Calculated properties

When orthorhombic TbNiCuSi6 (Cmcm) is calculated with r2SCAN, the density is 5.25 g/cm³ and the states at Fermi level is 0.338 per eV per atom.
We ran PBE on tetragonal ThHfSn (I4/mmm) and found that its density is 10.73 g/cm³, its energy above competing phases is 38 meV/atom, its cohesive energy is 5.67 eV/atom and its states at Fermi level is 1.38 per eV per atom.
When rhombohedral GaNbF6 (R-3) is calculated with r2SCAN+D4, the volume is 15 Å³ per atom.
When trigonal Ge3Si2H2I2 (P-3m1) is calculated with r2SCAN+D4, the calculated Kane energy of the transition across the least direct gap is 0.00 eV and the calculated height of the onset of absorption above the band gap is 0.68 eV.
We ran r2SCAN on tetragonal ZrSiSe (P4/nmm) and found that its volume is 19 Å³ per atom. As measured, it has a volume of 18.30 Å³/atom (diffraction).
We ran a switching path (energies and Berry phases in r2SCAN+rVV10) on orthorhombic LiAgBr2 (Pmc21) and found that its ideal switching field is 51.8 MV/cm.
When monoclinic PbCu2Te3 (P21/m) is calculated with rev-vdW-DF2, the formation energy is -0.1 eV per atom.
We ran r2SCAN on Li2ZnSi (P63/mmc) and found that its formation energy is -0.3 eV per atom.
We ran linear response in r2SCAN on hexagonal YbAuBi (P63mc) and found that its electron-phonon coupling λ in r2SCAN is 0.27.
We ran r2SCAN+rVV10 on orthorhombic CsNaHfSe3 (Cmcm) and found that its calculated band gap is 2.0 eV.
When tetragonal YPSe (P4/nmm) is calculated with r2SCAN, the volume is 21 Å³ per atom.
We ran r2SCAN on tetragonal CuThNTe (P4/nmm) and found that its formation energy is -1.3 eV per atom.
We ran r2SCAN+rVV10 on SrCaI2F2 (P4mm) and found that its formation energy is -3.1 eV per atom.
We ran a learned potential, at 300 K with vibrations, on a structure that the potential relaxed and DFT didn't on orthorhombic NiSi2P3 (Imm2) and found that its volume at 300 K with vibrations by a learned potential is 17.14 Å³ per atom.
We ran r2SCAN on TiCuGa (P-6m2) and found that its density is 6.97 g/cm³, its energy above competing phases is 8 meV/atom, its cohesive energy is 4.18 eV/atom and its states at Fermi level is 0.62 per eV per atom.
When rhombohedral LiMg4Sb3 (R-3m) is calculated with r2SCAN+rVV10, averaged at 300 K, the mean hole mass is 0.35 mₑ.